DFT results

Bi2Sb2S2TeSe3 [Cm] by SevenNet-0+D3(BJ) (machine-learned potential) → volume per atom 27 Å³ per atom
MnO (manganese monoxide) [Cmc21, #36] by HSE12s (remark: doubtful: it relaxed to a cell whose proportions differ from the given one's by over 8%) → volume per atom 13 Å³ per atom; vs expt.: MnO (Fm-3m): volume 10.98 Å³/atom (diffraction)
ordered PbSnSe0.5Te1.5 [R3m, #160], (0001) in-plane biaxial strain of -1% by MACE-MPA-0 (machine-learned potential) → volume per atom 33 Å³ per atom
ordered In1.5Al0.5NSb [Pmm2, #25] by DFT-r2SCAN → volume per atom 22 Å³ per atom
TiPd2 [Immm] by DFT-r2SCAN → volume per atom 15 Å³ per atom
YPdSi2 [R-3m, #166] by MACE-MPA-0 (machine-learned potential) → volume per atom 18 Å³ per atom
wurtzite boron phosphide, uniaxially strained by +3% along [11-20] by DFT-PBEsol → volume per atom 12 Å³ per atom; vs expt.: unstrained BP (F-43m): volume 11.77 Å³/atom (diffraction)
SrLiAs [P63/mmc] by optB88-vdW → volume per atom 24 Å³ per atom; vs expt.: SrLiAs (Pnma): volume 23.13 Å³/atom (295 K, diffraction)
K2NaNbSe4 [I-42m] by DFT-r2SCAN → volume per atom 30 Å³ per atom
SiSSe [Ima2, #46] by r²SCAN+rVV10 → volume per atom 26 Å³ per atom
PtNiCuAl3 [Amm2, #38] by r²SCAN+rVV10 → volume per atom 13 Å³ per atom
MAX-phase Ti2AlN, (0001) in-plane biaxial strain of +1% by optB86b-vdW → volume per atom 13 Å³ per atom